First-principles data

According to DFT (PBEsol), Ba2Rh2Zn (space group R-3m) (-0.8% isotropic strain within the (0001) plane) (remark: doubtful: the cells may differ in a second way, such as a distortion that only some of them made, so their differences needn't come from the stated change) has a DOS within ~0.2 eV of EF of 0.932 states/eV per atom and a direction-averaged in-plane stress σip (positive for tension) of 0.003 GPa.

At the r2SCAN meta-GGA level, Cu5Si (space group P-62m) shows a DOS within ~0.2 eV of EF of 0.302 states/eV per atom.

According to r2SCAN+SOC, Mn2GaC MAX phase (space group P6_3/mmc) has a DOS within ~0.2 eV of EF of 0.381 states/eV per atom, a largest single-site spin moment (m_max) of 2.676 Bohr magnetons and a maximum absolute local orbital moment of 0.013 Bohr magnetons. Experiment gives Mn2GaC (P63/mmc) an ordered moment of 1.51 μB (film, 150 nm, for Mn, 300 K, neutron diffraction).

At the DFT-LDA level, ZrRh2 (space group Fd-3m) shows a DOS within ~0.2 eV of EF of 1.057 states/eV per atom.

At the DFT-LDA level, ReSTe (space group P-6m2) shows a DOS within ~0.2 eV of EF of 0.888 states/eV per atom.

According to HSE06 hybrid DFT, Pd3Sn (space group Pmmn) has a DOS within ~0.2 eV of EF of 0.293 states/eV per atom.

According to WC, L12 TiIr3 (space group Pm-3m) (+2% isotropic strain within the (111) plane) has a DOS within ~0.2 eV of EF of 0.729 states/eV per atom and an avg. Fermi velocity vF of 4.598 10⁵ m/s.

According to r2SCAN+rVV10, Mn3Pb (space group P6_3/mmc) has a DOS within ~0.2 eV of EF of 0.719 states/eV per atom, a spin polarisation in the vicinity of the Fermi level of -55.62 % and a largest single-site spin moment (m_max) of 3.998 Bohr magnetons.

According to r2SCAN meta-GGA, WC-type molybdenum phosphide (-2% isotropic strain within the (11-20) plane) has a DOS within ~0.2 eV of EF of 0.386 states/eV per atom, an avg. Fermi velocity vF of 6.233 10⁵ m/s, a ħω_p (directional average) of 5.559 eV, a product of resistivity and electron mean free path, averaged over directions of 11.08 10⁻¹⁶ Ω m², a total energy per atom referenced to zero strain of 17.68 meV atom⁻¹ and a direction-averaged in-plane stress σip (positive for tension) of -9.997 GPa.

According to HSE06 hybrid DFT, HfZrGeP (space group R3m) has a DOS within ~0.2 eV of EF of 0.554 states/eV per atom and an avg. Fermi velocity vF of 3.636 10⁵ m/s.

According to TASK, ordered ZnSe0.5Te0.5 (space group R-3m) has a DOS within ~0.2 eV of EF of 0.202 states/eV per atom and an avg. Fermi velocity vF of 5.801 10⁵ m/s.

According to LDA (VWN), ZrSnSe3Te (space group P3m1) has a DOS within ~0.2 eV of EF of 0.233 states/eV per atom.

According to r2SCAN+SOC, Y2HfAs3 (space group P-3m1) (constrained to the Y2HfP3 lattice) has a DOS within ~0.2 eV of EF of 0.245 states/eV per atom.

At the HSE06 hybrid DFT level, NbMoSe2Te2 (space group P3m1) shows a DOS within ~0.2 eV of EF of 0.109 states/eV per atom, a spin polarisation in the vicinity of the Fermi level of -61.55 % and a largest single-site spin moment (m_max) of 0.604 Bohr magnetons.

According to HSE06 hybrid DFT, SrRh3Sn2 (space group P6mm) (constrained to the CaRh3Sn2 lattice) has a DOS within ~0.2 eV of EF of 0.256 states/eV per atom.

At the DFT (PBEsol) level, TiN (space group Pm-3m) shows a DOS within ~0.2 eV of EF of 0.790 states/eV per atom, a Voigt–Reuss–Hill shear modulus of 90.12 GPa, a Young's modulus E in the Hill approximation of 238.2 GPa, a single-crystal elastic constant C11 of 422.7 GPa, a single-crystal elastic constant C12 of 121.8 GPa and a single-crystal elastic constant C44 of 63.11 GPa. Experiment gives TiN (Fm-3m) a Young's modulus of 340 GPa. Experiment gives TiN (cubic, Fm-3m) a shear modulus of 192 GPa.

According to HSE06 hybrid DFT, RhCu5 (space group Cmmm) (under +5.4% shear between [100] and [001]) has a DOS within ~0.2 eV of EF of 0.261 states/eV per atom, a total energy per atom referenced to zero strain of 7.096 meV atom⁻¹ and a τ_shear of 3.623 GPa.

At the r2SCAN meta-GGA level, BaAlIn2Ge (space group Imm2) shows a DOS within ~0.2 eV of EF of 0.290 states/eV per atom, a ħω_p (directional average) of 4.160 eV and a product of resistivity and electron mean free path, averaged over directions of 25.10 10⁻¹⁶ Ω m².

At the MGGAC level, epsilon-titanium monoxide shows a DOS within ~0.2 eV of EF of 0.085 states/eV per atom.

At the DFT (PBEsol) level, Hf3TaC2N2 (space group Cmmm) (constrained to the Hf3ZrC2N2 lattice) shows a DOS within ~0.2 eV of EF of 0.284 states/eV per atom.

According to MS0, hafnium ditelluride (space group P6_3mc) (-1% isotropic strain within the (0001) plane) has a DOS within ~0.2 eV of EF of 0.272 states/eV per atom.

At the WC level, In4LaY (space group F-43m) shows a DOS within ~0.2 eV of EF of 0.568 states/eV per atom.

At the r2SCAN+rVV10 level, 2H-VTe2 (space group P63/mmc) shows a DOS within ~0.2 eV of EF of 0.168 states/eV per atom, a spin polarisation in the vicinity of the Fermi level of 55.87 % and a largest single-site spin moment (m_max) of 1.218 Bohr magnetons.

At the GAM level, Ga2SbS4 (space group I4/m) shows a DOS within ~0.2 eV of EF of 0.711 states/eV per atom.

At the DFT (PBEsol) level, Hf3TiCN3 (space group Pm-3m) shows a DOS within ~0.2 eV of EF of 0.353 states/eV per atom, a Voigt–Reuss–Hill shear modulus of 187.8 GPa, a Young's modulus E in the Hill approximation of 460.5 GPa, a single-crystal elastic constant C11 of 595.6 GPa, a single-crystal elastic constant C12 of 122.6 GPa and a single-crystal elastic constant C44 of 160.8 GPa.

At the TM level, Y2ScSi6 (space group P6/mmm) (remark: doubtful) shows a DOS within ~0.2 eV of EF of 0.583 states/eV per atom.

According to DFT (PBEsol), Mo3WN4 (space group P-6m2) (+1.6% uniaxial strain along [11-20], other dimensions held) has a DOS within ~0.2 eV of EF of 0.532 states/eV per atom, a total energy per atom referenced to zero strain of 5.021 meV atom⁻¹ and a σ_uniaxial (tensile > 0) of 9.884 GPa.

At the DFT (PBEsol) level, ZrMg2Ga (space group I4/mmm) shows a DOS within ~0.2 eV of EF of 0.994 states/eV per atom, an avg. Fermi velocity vF of 3.201 10⁵ m/s, a single-crystal elastic constant C11 of 89.32 GPa, a single-crystal elastic constant C12 of 98.37 GPa, a single-crystal elastic constant C13 of 39.53 GPa and a single-crystal elastic constant C33 of 94.05 GPa.

At the r2SCAN+SOC level, Au5Sn2 (space group P4/mmm) shows a DOS within ~0.2 eV of EF of 0.288 states/eV per atom.

According to HSE06 hybrid DFT, YTiPdCu (space group F-43m) has a DOS within ~0.2 eV of EF of 0.509 states/eV per atom, a spin polarisation in the vicinity of the Fermi level of -0.21 % and a largest single-site spin moment (m_max) of 1.526 Bohr magnetons.

According to rev-vdW-DF2, Cd2Al (space group P-62m) (constrained to the Ag2Al lattice) (remark: doubtful) has a DOS within ~0.2 eV of EF of 0.445 states/eV per atom.

According to r2SCAN+D3(BJ), TaW2C2 (space group Immm) has a DOS within ~0.2 eV of EF of 0.310 states/eV per atom.